MACE-MPA-0 (machine-learned potential) run on monoclinic GeSiC (space group Cm) (remark: doubtful: it relaxed to a cell whose proportions differ from the given one's by over 8%; without LO-TO splitting) finished: highest Γ-point phonon frequency = 796 cm^-1
PET-OMAD-S (machine-learned potential) run on monoclinic GeSi₄C (space group Cm) (remark: without LO-TO splitting) finished: highest Γ-point phonon frequency = 717 cm^-1
PBEsol run on cubic Mg₆GeO₈ (space group Fm3̄m), P = 12 GPa (remark: without LO-TO splitting) finished: highest Γ-point phonon frequency = 626 cm^-1
PET-OMAD-S (machine-learned potential) run on Cu2CdIn2Se3S2 (space group Cm) (remark: without LO-TO splitting) finished: highest Γ-point phonon frequency = 316 cm^-1
r2SCAN run on cubic RuScBa₂O₆ (space group Fm3̄m) (remark: not the ground state; without LO-TO splitting) finished: highest Γ-point phonon frequency = 758 cm^-1
PBEsol run on orthorhombic RuW₃ (space group Immm) (remark: without LO-TO splitting) finished: highest Γ-point phonon frequency = 215 cm^-1
vdW-DF2 run on tetragonal WSrS₄ (space group I4₁/a) (remark: without LO-TO splitting) finished: highest Γ-point phonon frequency = 453 cm^-1
MACE-MPA-0 (machine-learned potential) run on tetragonal FeAuI₄ (space group I4̄), in the unit cell of AgFeI₄ (remark: without LO-TO splitting) finished: highest Γ-point phonon frequency = 195 cm^-1
PBEsol run on zircon-type ScVO4 (space group I41/amd), at 6 GPa (remark: without LO-TO splitting) finished: highest Γ-point phonon frequency = 956 cm^-1 [lab value: ScVO4 (I41/amd) at ambient pressure: highest zone-centre phonon 914.2 cm⁻¹ (powder, Raman)]
PET-OMat-S (machine-learned potential) run on tetragonal Zn₄W₂Ti₅Sc (space group I4/mmm) (remark: without LO-TO splitting) finished: highest Γ-point phonon frequency = 273 cm^-1
r2SCAN run on tetragonal Au₂BaO₂ (space group I4₁/amd) (remark: without LO-TO splitting) finished: highest Γ-point phonon frequency = 538 cm^-1
HISS run on cubic BiPbCu (space group F4̄3m), P = 3 GPa (remark: without LO-TO splitting) finished: highest Γ-point phonon frequency = 112 cm^-1